Calculated properties

α-B2O3 (space group P3_121, trigonal); PBE0@PBE; calculated energy gap: 9.29 eV [measured: band gap = 9.0 eV (α, hexagonal)]
Zn2BeMgSe4 (space group I-42m, tetragonal); HSE; me*: 0.17 m₀
NiP2 (space group Pa-3, cubic), using the PtP2 cell parameters; r²SCAN (remark: doubtful: the k-mesh, or the interpolation on it, may be too coarse); Hill shear modulus: 82.48 GPa; Hill Young's modulus EH: 175.0 GPa; elastic stiffness constant C11: 208.9 GPa; elastic stiffness constant C12: -4.84 GPa; elastic stiffness constant C44: 69.30 GPa
Nb3Co4Ge4 (space group Immm); GGA-PBEsol; cell volume per atom: 13.6 Å^3/atom
ZrB12 (space group Fm-3m, cubic), biaxially strained by +2% in the (001) plane, cell otherwise fixed; GGA-PBEsol; near-Fermi-level density of states (DOS, window half-width ≈ 0.4 eV): 0.104 states/eV per atom; E_strain: 10.97 meV atom⁻¹; ⟨σ∥⟩ (tension positive): 10.98 GPa
TiZnBi (space group I4/mmm); r²SCAN; near-Fermi-level density of states (DOS, window half-width ≈ 0.2 eV): 0.569 states/eV per atom
AgHf2 (space group Cmmm, orthorhombic); LDA; calculated energy gap: 0.00 eV
Mg4IrPtIn2 (space group P-6m2); HSE; cell volume per atom: 19.4 Å^3/atom
PbSi6C3Ge4 (space group Imm2); r²SCAN; calculated energy gap: 0.00 eV
RhCrHf2 (space group P4/mmm, tetragonal); PET-OMat-S (machine-learned potential); bulk modulus: 155 GPa
CdBa2Se2F2 (space group P-4m2, tetragonal); r²SCAN; Hill shear modulus: 24.79 GPa; Hill Young's modulus EH: 63.70 GPa; elastic stiffness constant C11: 93.88 GPa; elastic stiffness constant C12: 23.44 GPa; elastic stiffness constant C13: 37.94 GPa
Bi3Cd2MnS6 (space group C2/m, monoclinic); AM05 (remark: not the ground state; doubtful: it includes the strain energy of another functional's geometry); E_f: -0.23 eV/atom
Al4Ni3 (space group R-3m, rhombohedral); r²SCAN; calculated energy gap: 0.00 eV
IrMnO4 (space group C2/m, monoclinic); MS-B86bl (remark: doubtful: it includes the strain energy of another functional's geometry); relative energy E_rel (reference: P21 structure): 0.94 meV atom⁻¹
C18H8B2N4O4 (space group P-1, triclinic), external pressure of 3 GPa; EV93 (remark: doubtful); hole effective mass mh* harmonically averaged over directions: 0.934 m₀
Al4MnY2Ge2 (space group I4/mmm, tetragonal); SevenNet-0 (machine-learned potential); bulk modulus: 91 GPa
stannite Cu2CdSiTe4 (space group I-42m), -4.5% biaxial strain in the (100) plane, other dimensions held; LDA; calculated energy gap: 0.57 eV
ordered Hg0.5Cd0.5S (space group R3m, rhombohedral), using the HgZnS2 cell parameters; GGA-PBEsol (remark: doubtful: the gap is so narrow that the bands may be inverted); hole effective mass mh* harmonically averaged over directions: 0.112 m₀
CoIrNb2 (space group R-3m, rhombohedral); r²SCAN; cell volume per atom: 15.6 Å^3/atom
Cu3SbS4 (space group P-43m, cubic), ordered P-43m structure; GGA-PBEsol; cell volume per atom: 19.1 Å^3/atom [measured: Cu3SbS4 (I-42m): volume = 19.55 Å³/atom (diffraction)]
CsScS2 (space group P63/mmc); r²SCAN; cell length a: 3.883 Å; length of lattice vector c: 15.91 Å; mass per unit volume: 3.867 g/cm³; avg. NN distance rNN: 2.833 Å
Au2RbCsSSe (space group Amm2, orthorhombic); LAK (remark: doubtful: it includes the strain energy of another functional's geometry); E_f: -0.94 eV/atom
InCd2NaS4 (space group Amm2, orthorhombic); r²SCAN; lowest photon energy hν with α ≥ 10 μm⁻¹: 2.992 eV; optical reflectance for 589 nm light: 17.75 %; optical constant n at 589 nm: 2.449; extinction coefficient k at 589 nm: 0.124; optical constant n at 193 nm: 2.122; extinction coefficient k at 193 nm: 1.359
Au2AsPSe8 (space group P-4, tetragonal); GGA-PBEsol; E_f: 0.05 eV/atom
Mn (space group Im-3m, cubic), external pressure of 10 GPa; WC (remark: doubtful); net magnetization: 0.57 μB/atom
B5NAs2Sb2 (space group R3m, rhombohedral); MACE-MPA-0 (machine-learned potential) (remark: without LO-TO splitting); highest-frequency Γ mode without LO–TO splitting: 850 cm^-1
ordered In0.75Ga0.25N (space group R-3m, rhombohedral); PET-OMat-S+D3(BJ) (machine-learned potential); cell volume per atom: 11.9 Å^3/atom
NbOI3 (space group C2, monoclinic); rev-vdW-DF2; cell volume per atom: 30.9 Å^3/atom
FeCoNi5 (space group Imm2), on the lattice of FeNi5Pt; r²SCAN; near-Fermi-level density of states (DOS, window half-width ≈ 0.2 eV): 1.061 states/eV per atom; electron spin polarization in an energy window around EF: -72.15 %; highest spin moment of any atom: 3.020 μ_B
NdKO2 (space group R-3m, rhombohedral), biaxially strained by +1.5% in the (10-10) plane, cell otherwise fixed; GGA-PBEsol; near-Fermi-level density of states (DOS, window half-width ≈ 0.2 eV): 1.142 states/eV per atom; mean Fermi speed: 0.842 10⁵ m/s; electron spin polarization in an energy window around EF: 100 %; highest spin moment of any atom: 2.844 μ_B; E_strain: 3.628 meV atom⁻¹; ⟨σ∥⟩ (tension positive): 2.468 GPa
Pt2MnTi (space group P4/mmm, tetragonal), using the ZrMnPt2 cell parameters; LDA (VWN); near-Fermi-level density of states (DOS, window half-width ≈ 0.2 eV): 0.727 states/eV per atom; mean Fermi speed: 3.280 10⁵ m/s; electron spin polarization in an energy window around EF: -65.96 %; highest spin moment of any atom: 3.127 μ_B
Al3IrTa2 (space group P6_3/mmc, hexagonal), external pressure of 8 GPa; r²SCAN-L; calculated energy gap: 0.00 eV